{"formula": "tetragonal Mg5Pt4In", "sg": "P4/mmm", "xc": "r2SCAN", "atomic volume [Å³ per atom]": 16.8}
{"formula": "monoclinic C6H6CuN8O4", "sg": "P2_1/c", "xc": "r²SCAN+rVV10", "atomic volume [Å³ per atom]": 9.8, "experiment": "volume = 10.44 Å³/atom (293 K, diffraction)"}
{"formula": "tetragonal Sr2Ag3AlSn4", "sg": "P-4m2", "xc": "r2SCAN", "atomic volume [Å³ per atom]": 25.3}
{"formula": "NiCuSb", "sg": "F-43m", "xc": "r2SCAN", "atomic volume [Å³ per atom]": 16.1}
{"formula": "tetragonal SrCuAlGe2", "sg": "I-4m2", "xc": "r2SCAN", "atomic volume [Å³ per atom]": 19.6}
{"formula": "orthorhombic CaSn2O5", "sg": "Cmcm", "xc": "r2SCAN", "atomic volume [Å³ per atom]": 14.2}
{"formula": "BaNi3Ag2", "sg": "P6/mmm", "xc": "r2SCAN", "atomic volume [Å³ per atom]": 17.8}
{"formula": "tetragonal CsNaCdSe2", "sg": "I-4m2", "xc": "r²SCAN+rVV10", "atomic volume [Å³ per atom]": 30.0}
{"formula": "Ni7Ir", "sg": "Fm-3m", "xc": "r2SCAN", "atomic volume [Å³ per atom]": 11.2}
{"formula": "Rb4CaCd3Br12", "sg": "Im-3m", "xc": "r²SCAN+rVV10", "atomic volume [Å³ per atom]": 33.3}
{"formula": "orthorhombic Fr2VS2", "sg": "Ibam", "xc": "r²SCAN+rVV10", "atomic volume [Å³ per atom]": 33.3}
{"formula": "monoclinic Sc5Mg5Ag2", "sg": "C2/m", "xc": "r2SCAN", "atomic volume [Å³ per atom]": 22.5}
{"formula": "triclinic CoTi(PO4)2", "sg": "P-1", "xc": "r²SCAN+U", "atomic volume [Å³ per atom]": 11.6}
{"formula": "monoclinic KNaFeCl4", "sg": "P2_1", "xc": "r²SCAN+U+rVV10", "atomic volume [Å³ per atom]": 25.7}
{"formula": "rhombohedral La5Co19", "sg": "R-3m", "xc": "r2SCAN", "atomic volume [Å³ per atom]": 15.2}
{"formula": "orthorhombic CaNiIn2", "sg": "Cmcm", "xc": "r2SCAN", "atomic volume [Å³ per atom]": 21.3}